orthorhombic Hf$_5$C$_4$As (Immm); GAM; volume per atom: 14 Å3/atom
hexagonal TeS$_2$ (P6$_3$/mmc); HSE06+D3(BJ); calculated band gap: 0.6 eV
monoclinic PSe$_2$ (C2); HSE06+D3; calculated E$_g$^dir: 2.388 eV
cubic La$_6$Al$_2$NO (Fm-3m), (110) in-plane biaxial strain of -3%, no out-of-plane cell relaxation; r2SCAN (remark: doubtful); density of states within about 0.2 eV of the Fermi energy: 0.383 states/eV per atom
monoclinic C$_{18}$H$_{14}$N$_2$S$_4$ (P2$_1$/c), (100)-plane biaxial strain: +1%; vdW-DF-C09 (remark: doubtful); hole effective mass m$_h$* harmonically averaged over directions: 5.686 m_0
monoclinic KAuCdS$_2$ (P2/c); AM05; hole effective mass m$_h$* harmonically averaged over directions: 0.939 m_0
MgZr2Mo (P4/mmm), +2.25% uniaxial strain along [001], other dimensions held; PBEsol; calculated band gap: 0.0 eV
monoclinic Hf$_3$ZrO$_8$ (Cc); HSE06; E − E(Pm ordering): -0.111 meV/atom
Au5PS4Cl2 (Cm); PBEsol (remark: doubtful); average nearest-neighbor distance: 2.214 Å; unit-cell edge length a: 6.463 Å; unit-cell parameter b: 11.03 Å
trigonal Ta$_2$IrO$_6$ (P-3m1); r2SCAN; volume per atom: 10 Å3/atom
triclinic C$_{17}$H$_{15}$NO$_4$ (P1); LDA; calculated band gap: 2.2 eV
Mg2ZnAl (Pm); r2SCAN; volume per atom: 19 Å3/atom
Fe5Al3 (Im-3m), +2% biaxial strain in the (001) plane; HSEsol; density of states within about 0.2 eV of the Fermi energy: 0.314 states/eV per atom; electron spin polarization in an energy window around E$_F$: -27.02 %; largest single-site spin moment (m$_{max}$): 3.012 Bohr magnetons
tetragonal Fe$_5$B$_2$Si (I4/mcm), +2.4% [100] uniaxial strain, lateral dimensions fixed; r2SCAN; average nearest-neighbor distance: 2.111 Å; minimum first-shell distance around B: 1.853 Å; distance from boron to the furthest atom in its first coordination sphere: 2.275 Å
tetragonal Sr$_2$Mn$_2$OSe$_2$F$_2$ (I4/mmm), ferromagnetic (101) sheets with alternating magnetization; PBEsol (remark: doubtful: the gap is so narrow that the bands may be crossed or inverted); calculated E$_g$^dir: 0.273 eV
C2N2S (Pbca), +3% biaxial strain in the (100) plane; rVV10; volume per atom: 18 Å3/atom [experiment: unstrained C2N2S (Pbca): volume = 18.88 Å³/atom (diffraction)]